cesium lithium sulfate (Pnma, #62) | HSEsol | a: 8.629 Å | unit cell dimension b: 5.413 Å | c lattice constant: 9.498 Å [observed: a = 8.82, b = 5.456, c = 9.456 Å (diffraction, on the paper's own axes)]
CuBa₂TeO₆ (C2/m, #12) | SCAN | Cu spin moment: 0.67 μB
thallium selenoiodide (P4/mnc, #128) | optB86b-vdW | a: 9.162 Å | c lattice constant: 9.705 Å [observed: a = 9.18, c = 9.68 Å]
BiAgP₂Se₆ (R-3, #148) | HSE06 | average volume per atom: 28.6 Å3/atom [observed: volume 25.30 Å³/atom (293 K, diffraction)]